First-principles data

[DFT-PBEsol] L12 Pd3Sc (Pm-3m, cubic): DOS near E_F (about ±0.2 eV) = 0.666 states/eV per atom, average band velocity magnitude at E_F = 3.624 10⁵ m/s
[rev-vdW-DF2] molybdenum niobium sulfide MoNbS4 (P-6m2, hexagonal): wavenumber of the lowest-lying optical phonon at the Brillouin zone centre (negative if imaginary) = 30.40 1/cm
[DFT-PBEsol] FeCo3 (Cmmm), -2.4% biaxial strain in the (001) plane: lattice parameter a = 4.820 angstrom, b-axis lattice constant = 6.785 angstrom, c = 2.527 angstrom, mass density = 9.349 g/cc, average nearest-neighbor distance = 2.410 angstrom, smallest first-neighbour distance of cobalt = 2.410 angstrom
[DFT (LDA)] InGa5P4 (R3m): lattice parameter a = 3.788 angstrom, c = 50.12 angstrom, mass density = 4.697 g/cc, average nearest-neighbor distance = 2.351 angstrom
[DFT (LDA)] sodium silver chloride NaAgCl2 (P3m1, trigonal) (remark: doubtful: it includes the strain energy of another functional's geometry): heat of formation = -1.3 eV per atom
[SevenNet-l3i5 (machine-learned potential)] lead tin selenide PbSn2Se3 (P-3m1, trigonal), -3% uniaxial strain along [0001] (remark: without LO-TO splitting): maximum zone-center phonon frequency (no LO-TO splitting) = 152 1/cm
[EAM (force field)] Ag4CuAl5 (P-6m2), -2.25% uniaxial strain along [0001] (remark: doubtful: it relaxed to a cell whose proportions differ from the given one's by over 8%): average volume per atom = 16 Å^3/atom
[DFT (LDA)] KRbGe2O3 (R-3m): CBM effective mass = 0.30 m_e
[PET-OMat-S (machine-learned potential)] MoWSTe3 (P3m1, trigonal) (remark: doubtful: it includes the strain energy of another functional's geometry): heat of formation = -0.3 eV per atom
[r²SCAN+rVV10] erbium thallium telluride ErTlTe2 (R-3m, rhombohedral): maximum local spin moment = 2.838 μ_B
[MS2] Ag3AsS3 (R3c): CBM effective mass = 0.46 m_e
[vdW-DF-cx] lithium silver bromide Li4AgBr5 (I4/mmm, tetragonal): average volume per atom = 21 Å^3/atom
[PET-MAD-S 1.6 (machine-learned potential)] yttrium scandium indium nitride Y2Sc4InN7 (R3m, rhombohedral), +2% biaxial strain in the (11-20) plane: average volume per atom = 13 Å^3/atom
[rSCAN] HfZr5N6 (P-6m2) (remark: doubtful: it includes the strain energy of another functional's geometry): heat of formation = -2.0 eV per atom
[PET-OMat-S (machine-learned potential)] scandium gallium carbide ScGa3C3 (P6_3/mmc, hexagonal): bulk modulus = 143 GPa
[DFT-PBE] scandium indium bismuth oxide Sc2InBiO6 (Cm, monoclinic): calculated min. direct gap = 2.846 eV
[DFT-PBEsol] Ni4Si3Ge (Pm): average volume per atom = 12 Å^3/atom
[DFT-PBE] TaYBr2Cl6 (P1, triclinic), +1% uniaxial strain along [001], other dimensions held (remark: doubtful): hole eff. mass (directional harmonic avg.) = 2.453 m_e
[DFT-PBE] NiPt5Ge3Si (Amm2, orthorhombic), -3% uniaxial strain along [100]: calculated E_gap = 0.0 eV
[AM05] tantalum molybdenum carbide TaMoC2 (R-3m, rhombohedral) (remark: doubtful: it includes the strain energy of another functional's geometry): heat of formation = -0.3 eV per atom
[DFT-PBE] cadmium mercury telluride Cd3HgTe4 (Pm, monoclinic) (remark: doubtful: the gap is so narrow that the bands may be inverted): hole eff. mass (directional harmonic avg.) = 0.081 m_e
[DFT-PBE] Sb2AlP3 (P-6m2, hexagonal): average volume per atom = 25 Å^3/atom
[DFT-HSE06] OsPb (P213) (remark: doubtful: the step to a band edge, which was taken from another method's bands, may not hold here): calculated E_gap = 0.5 eV
[DFT (LDA)] cubic ZrN, +3% biaxial strain in the (001) plane: average volume per atom = 12 Å^3/atom; vs measured: unstrained ZrN (Fm-3m): volume 11.99 Å³/atom (diffraction)